With PBEsol, we obtain for CdZnIn₄O₈ in No. 160 (+0.8% biaxial strain in the (0001) plane) (remark: without LO-TO splitting) a highest zone-center phonon frequency of 604 cm-1.
Calculations on Y6TeO12 in R-3 with PBEsol yield a volume of 13.4 Å³/atom.
With OFR2, we obtain for AlPO4 in Cmmm a calculated smallest direct gap of 3.133 eV.
With r2SCAN, we obtain for CoSi in No. 12 (remark: without LO-TO splitting) a highest zone-center phonon frequency of 436 cm-1. Experimentally, CoSi (B20 cubic, P213) has a highest zone-centre phonon of 423.4 cm⁻¹ (single crystal, 40 K, inelastic neutron scattering).
Calculations on MgAu₂SnSSe₃ in No. 8 with r2SCAN+SOC yield a calculated band gap of 0.24 eV.
With rVV10, we obtain for HfSnS₂Te₂ in No. 156 (remark: without LO-TO splitting) a highest zone-center phonon frequency of 275 cm-1.
With MACE-MPA-0 (machine-learned potential), we obtain for Be₄Se₃O in No. 215 a formation energy of -1.08 eV/atom.
Calculations on Zr₂CSb in No. 166 with WC yield a calculated band gap of 0.00 eV.
With PBEsol, we obtain for Pt2AgAu in P2/m a formation energy of -0.03 eV/atom.
Calculations on Y₂B in No. 166 with LDA yield a calculated band gap of 0.00 eV.
With r2SCAN, we obtain for Ga₂AsN in No. 8 a volume of 16.2 Å³/atom.
With optPBE-vdW, we obtain for Al₂BNP₂ in No. 8 a formation energy of -0.66 eV/atom.
Calculations on Ca₂CuO₃ in No. 71 with CHGNet 0.3.0 (machine-learned potential) (remark: without LO-TO splitting) yield a highest zone-center phonon frequency of 600 cm-1. Experimentally, it has a highest zone-centre phonon of 670 cm⁻¹ (powder, FTIR transmission).
With HSE06, we obtain for Co3Zn in P4/mmm a net magnetic moment of 1.38 μB/atom.
With HSE06, we obtain for Sc₂NiAl in No. 25 a density of states within about 0.2 eV of the Fermi level of 0.324 states/eV per atom, a mean Fermi velocity of 5.112 10⁵ m/s, a shear modulus (Hill average) of 46.78 GPa, a Young's modulus (Hill average) of 117.5 GPa, a Poisson's ratio (Hill average) of 0.256 and a longitudinal speed of sound in a polycrystal of 5.917 km/s.
With HISS, we obtain for NaCu₃O₂ in No. 3 a calculated smallest direct gap of 3.094 eV and a hole mass (harmonic mean over directions) of 1.256 m_e.